GW (G0W0@PBE) run on B2PSb (R3m), +3% biaxial strain in (0001), no Poisson relaxation finished: calculated band gap = 1.06 eV
hybrid DFT (HSE06) run on MgZnO2 (P4/mmm), +2.4% biaxial strain in (110), no Poisson relaxation finished: calculated band gap = 3.15 eV; vs experimental value: Mg0.5Zn0.5O (alloy): band gap 4.5 eV (film, metastable solid solution)
HSE06@PBE run on zinc-blende gallium arsenide (F-43m), +2.4% strain along [110], no Poisson relaxation finished: calculated band gap = 0.82 eV; vs experimental value: unstrained GaAs (F-43m): band gap 1.42 eV (300 K, bulk)
r2SCAN0 run on B3 beryllium sulfide, +3% strain along [111], no Poisson relaxation finished: calculated band gap = 5.00 eV; vs experimental value: unstrained BeS (F-43m): band gap 5.5 eV
HSE06@PBE run on ZnO (F-43m), +2.4% uniaxial strain along [110] finished: calculated band gap = 2.39 eV; vs experimental value: unstrained ZnO (zinc blende, F-43m): band gap 3.27 eV
DFT (PBE) run on CuAu-ordered InGaP2 (P-4m2), +2% biaxial strain in the (001) plane, other dimensions held finished: calculated band gap = 0.77 eV; vs experimental value: unstrained InGaP2 (phase not stated): band gap 1.8 eV
PBE+D3(BJ) run on AlPN2 (P-4m2), on the lattice of AlBN2 finished: calculated band gap = 0.00 eV
DFT-LDA run on half-Heusler YNiSb finished: calculated band gap = 0.31 eV
HSE06@PBE run on CaMg2Bi2 (P-3m1), under an applied pressure of 2 GPa finished: calculated band gap = 1.14 eV
DFT (PBEsol) run on L12 MgAg3 (Pm-3m), -2.4% biaxial strain in the (001) plane, other dimensions held finished: calculated band gap = 0.00 eV
revTPSS run on antifluorite rubidium selenide (Fm-3m) finished: calculated band gap = 2.16 eV
DFT (PBEsol) run on rock-salt rubidium hydride finished: calculated band gap = 2.69 eV; vs experimental value: optical gap 4.91 eV (at an unstated temperature, by optical transmission)
DFT (PBE) run on Ru2GeHf (P4/mmm) finished: calculated band gap = 0.00 eV
GW (G0W0@PBE) run on rock-salt magnesium oxide finished: calculated band gap = 7.16 eV; vs experimental value: band gap 7.5 eV (rocksalt, direct)
GW (G0W0@PBE) run on Zn2SSe (P-4m2), +3% biaxial strain in the (001) plane finished: calculated band gap = 2.47 eV
PBE+D3(BJ) run on InAlNSb (R3m) finished: calculated band gap = 0.00 eV
GW (G0W0@PBE) run on B1 strontium oxide, (001) biaxial strain, ε = -3% finished: calculated band gap = 4.79 eV; vs experimental value: unstrained SrO (Fm-3m): band gap 5.8 eV
WC run on AuGa2 (Fm-3m), at 2.5 GPa finished: calculated band gap = 0.00 eV; vs experimental value: AuGa2 (CaF2 type, Fm-3m) at ambient pressure: band gap 0 eV (a metal, no gap)
WC run on RuCu2Al (P-3m1) finished: calculated band gap = 0.00 eV
DFT-LDA run on InAlN2 (R3m), at the lattice parameters of GaAlN2 finished: calculated band gap = 1.48 eV; vs experimental value: Al0.5In0.5N (alloy, wurtzite, P63mc): optical gap 2.56 eV (film, sputtered on sapphire, degenerate n-type 10^20-10^21 cm-3, Burstein-Moss shifted)
hybrid DFT (HSE06) run on rock-salt strontium selenide, -3.6% biaxial strain in (001), no Poisson relaxation finished: calculated band gap = 2.81 eV; vs experimental value: unstrained SrSe (NaCl type, Fm-3m): optical gap 3.73 eV (300 K, absorption edge)
SCAN run on α-germanium telluride (R3m), (0001) biaxial strain, ε = -1.6% finished: calculated band gap = 0.25 eV; vs experimental value: unstrained GeTe (R3m): optical gap 0.8 eV (crystalline, approximate absorption edge, probably Burstein-shifted above the true gap)
DFT (PBEsol) run on zinc-blende boron phosphide (F-43m), +0.75% uniaxial strain parallel to [111] finished: calculated band gap = 1.10 eV; vs experimental value: unstrained BP (F-43m): band gap 2.1 eV (indirect)
hybrid DFT (HSE06) run on KZnP (P63/mmc) finished: calculated band gap = 1.71 eV